Calculated properties

PET-MAD-S 1.6 (machine-learned potential) run on orthorhombic AgAl in Pmmn, under biaxial strain of -1.2% in the (010) plane finished: V/N = 16.2 Å³ per atom; vs experimental value: unstrained AgAl (R-3m): volume = 17.18 Å³/atom (diffraction)
r2SCAN+D3(BJ) run on 2H-NbSe2 in P63/mmc, -1% biaxial strain in the (0001) plane finished: computed band-gap energy = 0.00 eV; vs experimental value: unstrained NbSe2 (P63/mmc): band gap = 0 eV (a metal, no gap)
PET-OMat-S (machine-learned potential) run on monoclinic ordered In0.875Al0.125P0.75Sb0.25 in Pm finished: V/N = 28.0 Å³ per atom
HSE03 run on HfTi3O8 in P2/c, P2/c order with 50% unlike pairs (remark: doubtful: it includes the strain energy of another functional's geometry) finished: energy per atom referenced to the C222 atomic arrangement = 1.448 meV per atom
DFT (PBE) run on magnetite (Fe3O4) in Fd-3m (remark: not the ground state) finished: N(E) within ~0.4 eV of EF = 0.900 states/eV per atom, spin polarization around the Fermi energy = -34.64 %, maximum site-projected spin moment = 3.699 Bohr magnetons; vs experimental value: ordered moment = 3.82 μB (single crystal, for Fe, 298 K, A (tetrahedral) site, 1.2% Ti, room temperature uncertain)
LDA (VWN) run on hexagonal SnMoSe4 in P-6m2, in the unit cell of SnMoS4 finished: N(E) within ~0.2 eV of EF = 0.405 states/eV per atom
HSE06 hybrid DFT run on tetragonal H4ScNF4 in I4/mcm, external pressure of 6 GPa finished: computed band-gap energy = 8.40 eV
DFT (PBEsol) run on alpha-LiGaO2 finished: me* = 0.40 m₀
DFT (PBEsol) run on 2H-LiNbS2, [11-20] axis strained by -3.6%, remaining dimensions unchanged finished: mean NN distance = 2.463 Å, smallest first-neighbour distance of sulfur = 2.453 Å, maximum first-shell bond length around sulfur = 2.512 Å
optB88-vdW run on tetragonal ordered AlAs0.5Sb0.5 in P-4m2 finished: N(E) within ~0.2 eV of EF = 0.363 states/eV per atom
DFT (PBE) run on Cs2AuInI6 in Pmn21 finished: formation enthalpy = -0.92 eV atom⁻¹
CHGNet 0.3.0 (machine-learned potential) run on cubic AgZn in Pm-3m, in the unit cell of CuZn finished: arithmetic mean of the Voigt and Reuss shear moduli = 46.62 GPa, E_VRH = 133.2 GPa, elastic stiffness constant C11 = 337.8 GPa, elastic stiffness constant C12 = 296.1 GPa, elastic stiffness constant C44 = 79.29 GPa, VRH Poisson's ratio = 0.428
SevenNet-l3i5 (machine-learned potential) run on trigonal In2Ga3AlAs6 in P3m1 finished: compression modulus = 55 GPa
HSE06 hybrid DFT run on 4H-SnS2 finished: computed band-gap energy = 1.92 eV; vs experimental value: band gap = 2.22 eV (4-layer polytype, optical absorption)
optB88-vdW run on PbI2, 2D sheet finished: E_vac − E_CBM = 4.04 eV
PET-OMat-S (machine-learned potential) run on tetragonal SnSi6C7 in I-4m2 finished: V/N = 11.2 Å³ per atom
DFT (PBEsol) run on rutile GeO2 in P42/mnm, +2.4% biaxial strain in the (001) plane finished: static k value = 16.5; vs experimental value: unstrained GeO2 (P42/mnm): static permittivity = 14.5 (single crystal, in the basal plane, infrared reflectance)
Stillinger-Weber (force field) run on Zn5S4Se in R3m finished: compression modulus = 83 GPa
RPBE run on In5GaP5Sb in P3m1 finished: formation enthalpy = -0.19 eV atom⁻¹
WC run on Li4CuAsF3 in P6/mmm, at 1.5 GPa finished: N(E) within ~0.2 eV of EF = 0.442 states/eV per atom
GW (G0W0 from PBEsol) run on CdMg3O4 in P-4m2 finished: computed band-gap energy = 3.23 eV
WC run on monoclinic ordered Ga0.5Al1.5O3 in Cm, [100] axis strained uniaxially by +1% finished: me* = 0.34 m₀
r2SCAN+rVV10 run on trigonal W2MoN3 in P3m1, (0001)-plane biaxial strain: +2%, cell clamped out of plane finished: N(E) within ~0.4 eV of EF = 0.706 states/eV per atom
DFT (PBE) run on rhombohedral LiBiO3 in R-3c, in the unit cell of LiNbO3 (remark: doubtful) finished: harmonic average of the effective mass of holes over crystal directions = 0.837 m₀
Stillinger-Weber (force field) run on monoclinic ordered HgS0.25Se0.25Te0.5 in Pm finished: compression modulus = 48 GPa
DFT (PBE) run on tetragonal SiZrO4 in P-4m2 finished: computed minimum direct band gap = 2.322 eV
DFT (PBE) run on tetragonal MgPbO2 in P4mm, external pressure of 3 GPa finished: computed minimum direct band gap = 2.260 eV
DFT (PBEsol) run on orthorhombic W3PtSi5 in Imm2 finished: N(E) within ~0.2 eV of EF = 0.510 states/eV per atom
DFT-LDA run on hexagonal AlSb in P6_3/mmc finished: N(E) within ~0.2 eV of EF = 0.390 states/eV per atom, Fermi velocity averaged over the Fermi surface = 7.405 10⁵ m/s, total energy per atom referenced to the zinc-blende (B3) structure = 142.5 meV per atom
GFN1-xTB (tight binding) run on cubic Ag in Im-3m finished: elastic stiffness constant C11 = 98.07 GPa, elastic stiffness constant C12 = 115.1 GPa, elastic stiffness constant C44 = 45.96 GPa
SevenNet-l3i5 (machine-learned potential) run on rhombohedral Li3Ni3AgO8 in R-3m, under biaxial strain of +2% in the (0001) plane finished: V/N = 10.2 Å³ per atom
PET-OMAD-S (machine-learned potential) run on trigonal BaSrHgBi2 in P3m1 finished: arithmetic mean of the Voigt and Reuss shear moduli = 13.94 GPa, E_VRH = 36.37 GPa, elastic stiffness constant C11 = 52.60 GPa, elastic stiffness constant C12 = 31.76 GPa, elastic stiffness constant C13 = 15.61 GPa, elastic stiffness constant C33 = 50.03 GPa